DFT results

MoWSe4 (space group P-3m1), +2.4% uniaxial strain along [11-20], other dimensions held | PBE+D3(BJ) | harmonic mean of the directional hole effective masses: 0.880 m0 | E(ε) − E(0): 6.231 meV/atom | σ_uniaxial (tensile > 0): 4.192 GPa
NiFeTiO5 (space group Amm2, No. 38) | HSE06 hybrid DFT | computed band gap E_g: 0.00 eV
CuPt-ordered Ga2SbAs (space group R3m) | DFT (PBEsol) | density: 5.386 g/cm^3 | nearest-neighbor distance averaged over all atoms: 2.513 Å | unit-cell parameter a: 4.175 Å | cell length c: 20.59 Å | mean distance d_avg of the 4 nearest atoms from the Sb site: 2.610 Å
InGa2P2Sb (space group Imm2) | DFT (PBE) | arithmetic mean of the Voigt and Reuss shear moduli: 34.35 GPa | Young's modulus E in the Hill approximation: 85.63 GPa | Voigt-Reuss-Hill Poisson ratio ν_VRH: 0.246 | estimated Vickers hardness (empirical correlation): 5.187 GPa | polycrystalline longitudinal elastic wave velocity v_l: 4.647 km s⁻¹ | transverse acoustic velocity v_T in polycrystalline form: 2.696 km s⁻¹
Cd3HgS4 (space group P3m1) | PET-OMat-S (machine-learned potential) | formation energy: -0.52 eV atom⁻¹
RuCo2Ni (space group P3m1) | MACE-MPA-0 (machine-learned potential) | elastic tensor component C44: 84.94 GPa | Voigt-Reuss-Hill Poisson ratio ν_VRH: 0.287 | polycrystalline longitudinal elastic wave velocity v_l: 5.964 km s⁻¹ | transverse acoustic velocity v_T in polycrystalline form: 3.258 km s⁻¹ | elastic Debye temperature θ_D: 475.1 K
Rb2SrPbBr6 (space group P21/c, No. 14) | DFT (PBE) | computed lowest direct bandgap: 2.658 eV
ordered Si0.5Ge0.5 (space group R3m, No. 160), +1% (0001) biaxial strain | r2SCAN meta-GGA | lowest Γ-point phonon frequency excluding acoustic modes (imaginary reported as negative): 99.02 cm-1
YSc4N5 (space group Immm), -1.5% biaxial strain in the (001) plane | PET-OMat-S (machine-learned potential) | E(ε) − E(0): 7.393 meV/atom | ⟨σ_∥⟩ (tension positive): -6.637 GPa
Sn3Bi2 (space group P-3m1, No. 164), using the Pb3Bi2 cell parameters | HSE06 hybrid DFT | computed band gap E_g: 0.00 eV
CsCl-type TlBr (space group Pm-3m) | DFT (PBEsol) (remark: without LO-TO splitting) | highest phonon wavenumber at q = 0 (without LO–TO splitting): 40 cm-1 [experiment: zone-centre TO phonon 43 cm⁻¹ (table mostly at 300 K)]
diindium monoxide (space group Pn-3m, No. 224) | DFT-LDA | electronic density of states near the Fermi level (within about 0.2 eV): 0.518 states/eV per atom | elastic tensor component C44: -12.56 GPa
rhombohedral perovskite cesium trichlorogermanate, +1.5% (0001) biaxial strain, out-of-plane dimension fixed | DFT (PBE) | nearest-neighbor distance averaged over all atoms: 2.711 Å | shortest Cs–neighbor distance in the first coordination shell: 3.938 Å | first-shell Cs bond distance (max.): 3.990 Å
WMoS2Se2 (space group P-6m2), +1% uniaxial strain along [1-100] | DFT (PBE) | harmonic mean of the directional hole effective masses: 0.737 m0
KLaZr2O6 (space group P4/mmm, No. 123) | vdW-DF (remark: doubtful: it includes the strain energy of another functional's geometry) | formation energy: -3.42 eV atom⁻¹
MgMnTe2 (space group P-4m2, No. 115), uniaxially strained by -1.2% along [001] | MACE-MPA-0+D3(BJ) (machine-learned potential) | volume: 32.1 Å3/atom
CaCoV2O7 (space group P21, No. 4) | r2SCAN meta-GGA | largest atomic spin magnetic moment: 2.850 μB
NaCl-type indium(II) telluride | DFT-LDA | volume: 28.4 Å3/atom [experiment: volume 29.22 Å³/atom (diffraction)]
PbBi2Te4 (space group I-4m2, No. 119) | DFT (PBE) | density: 7.258 g/cm^3 | nearest-neighbor distance averaged over all atoms: 3.143 Å | unit-cell parameter a: 6.380 Å | cell length c: 12.77 Å | mean distance d_avg of the 6 nearest atoms from the Pb site: 3.215 Å [experiment: PbBi2Te4 (trigonal, R-3m): density 7.92 g/cm³]
ordered W0.5Mo0.5N (space group P-3m1, No. 164), +1% (0001) biaxial strain | PET-OMat-S (machine-learned potential) | E(ε) − E(0): 4.145 meV/atom | ⟨σ_∥⟩ (tension positive): 6.420 GPa
RuNi3CuAl5 (space group P4mm, No. 99) | SevenNet-0 (machine-learned potential) | formation energy: -0.62 eV atom⁻¹
ordered Hf0.125Ti0.875Si (space group Pm, No. 6), -1.5% (001) biaxial strain | DFT (PBEsol) | unit-cell parameter a: 4.931 Å | b lattice parameter: 7.173 Å | cell length c: 6.612 Å | density: 5.242 g/cm^3 | nearest-neighbor distance averaged over all atoms: 2.455 Å | shortest Ti–neighbor distance in the first coordination shell: 2.516 Å
In3P2As (space group Imm2) | HSE06 hybrid DFT | computed lowest direct bandgap: 1.118 eV
WTa3Se4Te4 (space group P3m1, No. 156), uniaxially strained by +1% along [0001] | DFT-LDA (remark: doubtful) | electronic density of states near the Fermi level (within about 0.4 eV): 0.596 states/eV per atom
Cs2BiVO4 (space group C2, No. 5) | PET-OMat-S+D3(BJ) (machine-learned potential) | arithmetic mean of the Voigt and Reuss shear moduli: 12.38 GPa | Young's modulus E in the Hill approximation: 31.52 GPa | Voigt-Reuss-Hill Poisson ratio ν_VRH: 0.273 | polycrystalline longitudinal elastic wave velocity v_l: 2.786 km s⁻¹ | transverse acoustic velocity v_T in polycrystalline form: 1.556 km s⁻¹ | elastic Debye temperature θ_D: 178.9 K
ordered GaTe0.75S0.25 (space group P3m1, No. 156), -1% (0001) biaxial strain | PBE+D3(BJ) | unit-cell parameter a: 3.934 Å | cell length c: 16.35 Å | density: 5.258 g/cm^3 | nearest-neighbor distance averaged over all atoms: 2.516 Å | shortest Te–neighbor distance in the first coordination shell: 2.637 Å | first-shell Te bond distance (max.): 2.643 Å
niobium dioxide fluoride (space group P4/mmm, No. 123) | r2SCAN meta-GGA | unit-cell parameter a: 3.853 Å | cell length c: 4.088 Å | density: 3.938 g/cm^3 | nearest-neighbor distance averaged over all atoms: 1.956 Å [experiment: NbO2F (cubic, Pm-3m): density 4 g/cm³ (298 K)]
MgAu (space group Pm-3m, No. 221), using the LiAu cell parameters | DFT (PBEsol) (remark: doubtful) | average Fermi velocity: 13.90 10⁵ m/s
Ruddlesden–Popper Sr3Co2O5Cl2 | rev-vdW-DF2 | unit-cell parameter a: 3.833 Å | cell length c: 24.12 Å | density: 4.982 g/cm^3 | nearest-neighbor distance averaged over all atoms: 2.244 Å [experiment: a = 3.914, c = 24.01 Å (diffraction)]
In2GaSb3 (space group Imm2) | DFT (PBEsol) | formation energy: -0.08 eV atom⁻¹
Ga2AlBAs4 (space group Pm) | MACE-MPA-0 (machine-learned potential) | incompressibility: 70 GPa
CsNaSnN2 (space group P-4m2) | DFT (PBEsol) (remark: doubtful) | electronic density of states near the Fermi level (within about 0.2 eV): 0.061 states/eV per atom